{"formula": "Al5RhTa2", "sg": "#123", "xc": "PET-OMat-S (machine-learned potential)", "remark": "without LO-TO splitting", "highest zone-center phonon [cm⁻¹]": 336}
{"formula": "NbTaCN", "sg": "#25", "xc": "PBEsol", "remark": "without LO-TO splitting", "highest zone-center phonon [cm⁻¹]": 621}
{"formula": "TaHfC2", "sg": "#164", "xc": "r²SCAN", "remark": "without LO-TO splitting", "highest zone-center phonon [cm⁻¹]": 656}
{"formula": "TlSe-type InTlS2", "sg": "#140", "xc": "PBEsol", "remark": "without LO-TO splitting", "highest zone-center phonon [cm⁻¹]": 330}
{"formula": "diamond cubic Si", "xc": "PET-OMAD-S (machine-learned potential)", "remark": "without LO-TO splitting", "highest zone-center phonon [cm⁻¹]": 506, "experiment": "highest zone-centre phonon = 520.9 cm⁻¹ (Raman)"}
{"formula": "Al6WTa", "sg": "#65", "xc": "PET-OMat-S (machine-learned potential)", "remark": "without LO-TO splitting", "highest zone-center phonon [cm⁻¹]": 398}
{"formula": "ordered Ta0.5Nb0.5C", "sg": "#164", "xc": "LDA", "remark": "without LO-TO splitting", "highest zone-center phonon [cm⁻¹]": 634}
{"formula": "NbHf2CN2", "sg": "#156", "xc": "PBEsol", "remark": "without LO-TO splitting", "highest zone-center phonon [cm⁻¹]": 644}